When NiCN2 in Cmcm is calculated with vdW-DF2, the largest spin moment on one atom is 1.174 μB.
When a neutral In vacancy defect in InCu2Pd in #123 (calculated in a cell of 32 atoms) is calculated with r2SCAN, the density of states within about 0.4 eV of the Fermi level is 0.321 states/eV per atom.
We ran LDA on Sc2SbSe (11-20) in #187 (9.8 Å thick film) (remark: doubtful: it includes the strain energy of another functional's geometry) and found that its surface energy is 1.09 J/m².
We ran HSE06 on an As-on-O substitution (next to 4 La) in La2Sn2O7 (lanthanum stannate) in #227 (substituted fraction x = 1/28) (remark: doubtful: it includes the strain energy of another functional's geometry) and found that its substitution energy is 11.85 eV.
When PtAg2F6 in #148 is calculated with DD-r2SCANH, the calculated widest gap near the Fermi level is 5.362 eV and the calculated gap between filled and empty levels is 5.362 eV.
We ran HSE06 on NiAlMoW5 in #25 and found that its volume is 14.8 Å³ per atom.
When a neutral Zr vacancy (6-fold site) in Zr2Mo2C3 in R3m (28-atom cell, from the pure elements) is calculated with HSE06 (remark: doubtful: it includes the strain energy of another functional's geometry), the formation energy is 4.95 eV.
We ran HSE06 on SnZnNbTi in #47 and found that its density of states within about 0.4 eV of the Fermi level is 0.375 states/eV per atom.
We ran HISS on Zn3MgO4 (100) in #139 (10.6 Å thick film) and found that its calculated smallest direct gap is 4.210 eV. As measured, Mg0.25Zn0.75O (alloy, wurtzite, P63mc) has a band gap of 3.8 eV (film, 300 K, optical absorption).
When a neutral Zn vacancy defect in ZnPtBa in #194 (supercell size: 24 atoms, reference: pure elements) is calculated with r2SCAN+SOC, the formation energy is 1.11 eV.
When a neutral C vacancy defect in Si3C in #63 (calculated in a cell of 32 atoms) is calculated with PBEsol, the density of states within about 0.4 eV of the Fermi level is 0.165 states/eV per atom.
We ran WC on a Mg-on-Al substitution in AlLi5S4 in #11 (substituted fraction x = 1/4) (remark: doubtful: it includes the strain energy of another functional's geometry) and found that its substitution energy is 1.61 eV.